{"compound": "MoW3S8", "space_group": "P-6m2, #187", "experiment": "Mo0.25W0.75S2 (alloy, P63/mmc): optical gap 1.9 eV (1 layer, reflectance contrast at room temperature)", "method": "vdW-DF-cx", "calculated minimum direct energy gap [eV]": 1.361}
{"compound": "SrH4O3", "space_group": "Pmc21", "system": "+0.8% biaxial strain in the (100) plane", "method": "HSE06@PBE", "calculated minimum direct energy gap [eV]": 6.271}
{"compound": "alpha-Si3N4", "system": "+1% biaxial strain in (0001), no Poisson relaxation", "experiment": "unstrained Si3N4 (P31c): optical gap 5.6 eV (powder, diffuse reflectance edge)", "method": "GFN1-xTB (tight binding)", "calculated minimum direct energy gap [eV]": 4.669}
{"compound": "CuBiAsCl", "space_group": "R3m", "system": "at 4 GPa", "method": "r2SCAN+rVV10", "calculated minimum direct energy gap [eV]": 1.260}